Computed values

Formula & Space group & System & lab value & Method & Remark & Calculated minimum direct energy gap [eV] \\
\hline
2H-SiC & P63mc & (10-10) surface, 8.0 Å film, hydrogen-capped & bulk SiC (3C, F-43m): smallest direct gap 6.0 eV (298 K) & HSE06@PBE & - & 4.246 \\
K2NiF4-type rubidium tetrachlorocadmate & - & (100) facet, film thickness 7.8 Å & - & DFT (r2SCAN) & - & 4.203 \\
stibnite antimony sulfide & Pnma, orthorhombic & two-dimensional structure, 3-layer-thick film & bulk Sb2S3 (Pnma): smallest direct gap 1.72 eV (single crystal, direct, optical absorption) & HSE06@PBE & - & 2.054 \\
GaScN$_2$ & R3m, rhombohedral & (11$\bar{2}$0) facet, film thickness 6.6 Å & - & DFT (LDA) & - & 1.903 \\
rhombohedral yttrium oxyfluoride & R$\bar{3}$m, rhombohedral & - & band gap 7.2 eV (powder) & HSE06@PBE & - & 6.832 \\
rhombohedral indium(III) oxide & - & (0001) facet, film thickness 7.3 Å & bulk In2O3 (Ia-3): band gap 2.6 eV & HSE06@PBE & - & 2.992 \\
alpha-aluminum oxide & R$\bar{3}$c, rhombohedral & (0001) facet, film thickness 4.3 Å & bulk Al2O3 (α (corundum), R-3c): band gap 9.0 eV (approximate value) & HSE06@PBE & - & 5.067 \\
indium monoselenide & R3m, rhombohedral & - & smallest direct gap 1.35 eV (rhombohedral) & GLLB-SC & - & 0.853 \\
rock-salt lead(II) sulfide & - & (001) facet, film thickness 14.8 Å & bulk PbS (rocksalt, Fm-3m): smallest direct gap 0.41 eV (300 K, direct) & DFT (PBEsol) & - & 0.673 \\
KYS$_2$ & R$\bar{3}$m, rhombohedral & - & - & SCAN & - & 3.465 \\
Hf$_2$ZrS$_3$Se$_3$ & Cm, monoclinic & two-dimensional structure, 3-layer-thick film & - & PBE+D3(BJ) & - & 0.649 \\
tin(IV) sulfide & I$\bar{4}$2d, tetragonal & (110) facet, film thickness 5.7 Å & bulk SnS2 (CdI2 type (C6), P-3m1): smallest direct gap 2.88 eV (direct transition, optical absorption) & HSEsol & - & 2.846 \\
InGaAsSb & P3m1, trigonal & - & - & B3LYP & - & 0.631 \\
wurtzite aluminum antimonide & - & (11$\bar{2}$0) facet, film thickness 6.5 Å & bulk AlSb (cubic): smallest direct gap 2.3 eV (4.2 K, at the Γ point) & DFT (PBEsol) & - & 0.987 \\
HfSnO$_4$ & Cmmm, orthorhombic & (010) facet, film thickness 13.6 Å & - & DFT (LDA) & - & 1.801 \\
aluminum nitride & Fm$\bar{3}$m, cubic & (110) facet, film thickness 5.7 Å & AlN (F-43m): smallest direct gap 5.93 eV (film, spectroscopic ellipsometry) & DFT (LDA) & - & 0.862 \\
Ru$_2$GeSi & P2$_1$, monoclinic & (001) facet, film thickness 9.5 Å & bulk RuSi0.5Ge0.5 (alloy, P213): band gap 0.2 eV (electrical transport) & HSE03 & doubtful: the step to a band edge, which was taken from another method's bands, may not hold here & 0.389 \\
alpha-tin & - & (111) facet, H-capped slab of thickness 11.3 Å & bulk Sn (α, Fd-3m): band gap 0.0 eV (0 K) & DFT (PBEsol) & doubtful: the gap is so narrow that the bands may be crossed or inverted & 0.101 \\
wurtzite GaAs & P63mc & (10-10) surface, 3.5 Å film & bulk GaAs (cubic, F-43m): band gap 1.4 eV (298 K) & HSE06@PBE & - & 2.416 \\
GeSi3H & - & sheet & - & DFT (r2SCAN) & - & 0.897 \\
cesium hexachlorogermanate & Fm$\bar{3}$m, cubic & (111) facet, film thickness 11.4 Å & - & HSE06@PBE & - & 3.580 \\
GeSiCSn & P3m1, trigonal & (11$\bar{2}$0) facet, film thickness 3.7 Å & - & DFT (PBE) & - & 0.744 \\
BiSbTe$_3$ & P2/m, monoclinic & - & - & hybrid DFT (HSE06) & - & 0.338 \\
cadmium(II) chloride & R$\bar{3}$m, rhombohedral & - & band gap 6.4 eV (single crystal, near-normal-incidence reflectance) & LDA (VWN) & - & 3.301 \\